Calculated properties

Formula	Space group	System	Theory	Remark	net magnetization [μB per atom]	measured
monoclinic NiIn2S4	C2/m	-	PBEsol+U+SOC	-	0.00	-
hexagonal Co3N	P6322	uniaxial strain ∥ [0001]: +0.75%	rMGGAC	-	0.97	-
corundum-type V2O3	R-3c	-1.2% biaxial strain in the (10-10) plane	r²SCAN	-	0.80	-
tetragonal Pd2Ni	I4/mmm	uniaxial strain ∥ [001]: +3%	LDA (VWN)	-	0.44	-
tetragonal Y6Co4NiPd	I4/mmm	uniaxial strain ∥ [100]: +2.4%	optB88-vdW	-	0.18	-
monoclinic CaFeOSe	P21	-	r2SCAN+rVV10	-	0.00	-
orthorhombic CsCoS2	Immm	uniaxial strain ∥ [001]: -2.4%	r²SCAN	-	0.95	-
hexagonal MnSi2	P6222	-	AM05	-	0.33	-
cubic VRuIrGa	F-43m	-	r2SCAN+SOC	-	0.25	-
tetragonal K2CrH5	P4/mmm	-	mBEEF	-	0.00	-
tetragonal Mn3FeAl4	P4/mmm	under biaxial strain of -1.5% in the (110) plane	DFT-LDA	-	0.74	-
monoclinic MnWPt10	C2/m	-	vdW-DF-cx	not the ground state	0.37	-
trigonal CaCo2O6	P-31m	-	TASK	-	0.44	-
rhombohedral Ir3Ni	R-3m	-	GGA-PBEsol	-	0.03	-
cubic Co2RuSn	Fm-3m	-	GGA-PBEsol	-	1.01	-
tetragonal DyIrSi3	I4mm	uniaxial strain ∥ [100]: +2%	MVS	doubtful: the cells may be in different spin or electronic states, so their differences needn't come from the stated change	0.95	-
cubic Mn3Al	Fm-3m	-	r²SCAN	not the ground state; doubtful	1.56	-
orthorhombic MnNiAl2	Cmmm	-	GGA-PBEsol	-	0.52	Ni0.5Mn0.5Al (alloy, Pm-3m): saturation moment per atom 0.385 μB (4 K, vibrating sample magnetometry)
hexagonal Ta3Ti2CN4	P-6m2	-	r²SCAN	-	0.13	-
CsCl-type CoSi	Pm-3m	-	AM05	-	0.19	-
tetragonal Mn2InAl	P4/mmm	-	PBEsol+SOC	-	1.20	-
cubic Fe4Al3Ge	Im-3m	-	r²SCAN	-	0.27	-
YMn2Ga2C	P4/mmm	-	DFT-LDA	-	0.26	-
RbCeS2	R-3m	-	PBEsol+SOC	-	0.24	-
IrNi5	Cmmm	-	DFT-LDA	-	0.38	-
rhombohedral BaRuPb2O6	R-3	-	GGA-PBEsol	-	0.16	-
rhombohedral NiGeO3	R3c	in the unit cell of NiSnO3	HSE	-	0.40	-
CoF3	R-3c	-	PBEsol+SOC	-	0.71	-
tetragonal Sr4CoAu	P4/mmm	-	GGA-PBEsol	-	0.00	-
cubic NiPtAl2	Fm-3m	in the unit cell of NiCuAl2	GGA-PBEsol	-	0.00	-
Cu2InSbO6	R3	-	PBEsol+SOC	-	0.20	-
B2 FeV	-	under biaxial strain of -2% in the (001) plane	rSCAN	doubtful	0.39	unstrained FeV (CuZn type, Pm-3m): saturation moment per atom 0.49 μB (0 K, ordered state)